| Formula | Symmetry | Case | experimental value | Functional | Remark | Result |
|---|---|---|---|---|---|---|
| Ge$_3$C | R3m | - | - | DFT-LDA | - | lowest zone-center optical phonon frequency (negative if imaginary) 78.66 1/cm |
| B$_4$P$_2$AsSb | Pmm2 | - | - | GGA-PBEsol | doubtful | static relative permittivity 10.7 |
| CaOCl | C2/m | - | - | r2SCAN+D3(BJ) | doubtful | hole conductivity effective mass (directional harmonic mean) 2.435 mₑ |
| intermetallic CaAgYZn | P4mm | - | - | LDA (VWN) | doubtful | N(E) within ~0.2 eV of E$_F$ 0.617 states/eV per atom |
| HfTi2Ga | P4/mmm | - | - | GGA-PBEsol | doubtful | avg. Fermi velocity v$_F$ 2.307 10⁵ m/s |
| Mo3Al5 | Cmmm | - | - | GAM | - | bulk modulus B 170 GPa |
| gallium aluminum nitride GaAl$_2$N$_3$ | I$\bar{4}$m2 | at 1.5 GPa | GaAl2N3 (alloy, P63mc): band gap 4.87 eV (film, optical transmittance and reflectance) | HSE | - | calculated minimum direct band gap 4.639 eV |
| rhombohedral La2MnNiO6 | R-3 | - | - | mBEEF | - | atomic volume 11.6 Å3/atom |
| Sn3Pb2Si3 | Amm2 | - | - | GGA-PBEsol | - | N(E) within ~0.2 eV of E$_F$ 0.157 states/eV per atom |
| BSeCl | Amm2 | +2% uniaxial strain along [010], other dimensions held | - | rVV10 | - | strain energy 0.517 meV/atom; uniaxial stress (tension positive) 0.334 GPa |
| Mo2W5 | R-3m | on the lattice of Ta2W5 | - | GGA-PBEsol | - | calculated energy gap 0.00 eV |
| H$_4$PbNCl$_3$ | R3 | +1.12% shear strain between [1-100] and [0001] | - | r2SCAN+SOC | - | calculated minimum direct band gap 2.195 eV |
| intermetallic AuCu$_5$ | P$\bar{6}$2m | - | - | PET-OMat-S (machine-learned potential) | - | E$_f$ -0.01 eV per atom |
| lithium rubidium potassium antimonide LiRbKSb | F$\bar{4}$3m | - | - | HSEsol | - | calculated minimum direct band gap 0.861 eV |
| ZrNiCuAl | P-6m2 | - | - | r²SCAN | - | lattice parameter a 4.143 angstrom; unit cell dimension c 8.004 angstrom; theoretical density 6.713 g/cc; mean nearest-neighbour distance 2.523 angstrom |
| VTa2W3 | P4/mmm | - | - | HSE | - | N(E) within ~0.2 eV of E$_F$ 0.647 states/eV per atom |